First-principles data

We ran r2SCAN meta-GGA on scandium aluminum oxide (Sc3AlO6) (R-3, #148) (remark: without LO-TO splitting) and found that its highest zone-center phonon is 708 cm-1.
We ran r2SCAN meta-GGA on barium calcium cobalt nitride (BaCa4Co2N4) (P4/ncc, #130) (remark: without LO-TO splitting) and found that its highest zone-center phonon is 741 cm-1.
We ran r2SCAN meta-GGA on cubic strontium titanate (remark: has imaginary modes; without LO-TO splitting) and found that its highest zone-center phonon is 536 cm-1. Measurements on it find a highest zone-centre phonon of 546 cm⁻¹ (cubic perovskite, earlier experimental reports).
We ran r²SCAN+rVV10 on barium strontium calcium telluride (Ba3Sr2CaTe6) (C2/m, #12) (remark: without LO-TO splitting) and found that its highest zone-center phonon is 163 cm-1.
When calcium copper rhodium oxide (Ca3CuRhO6) (C2/c, #15) is calculated with PBEsol+U (remark: without LO-TO splitting), the highest zone-center phonon is 637 cm-1.
We ran r2SCAN meta-GGA on magnesium zinc antimonide (Mg2ZnSb2) (P3m1, #156) (remark: without LO-TO splitting) and found that its highest zone-center phonon is 275 cm-1.
When BaIn2As2 (P2/m) is calculated with r²SCAN+rVV10 (remark: without LO-TO splitting), the highest zone-center phonon is 215 cm-1.
When copper palladium fluoride (CuPd2F6) (P42/mnm, #136) is calculated with r2SCAN meta-GGA (remark: has imaginary modes; without LO-TO splitting), the highest zone-center phonon is 468 cm-1.
We ran r²SCAN+rVV10 on CaIn2Te4 (I422) (remark: without LO-TO splitting) and found that its highest zone-center phonon is 199 cm-1.
When CH5B9Br5Cs (P4/nmm) is calculated with r²SCAN+rVV10 (remark: without LO-TO splitting), the highest zone-center phonon is 3254 cm-1.
When ZnSbN (Cm, #8) is calculated with r²SCAN+rVV10 (remark: has imaginary modes; without LO-TO splitting), the highest zone-center phonon is 2391 cm-1.
When strontium platinum oxide (SrPtO3) (P63mc, #186) is calculated with r2SCAN meta-GGA (remark: has imaginary modes; without LO-TO splitting), the highest zone-center phonon is 647 cm-1.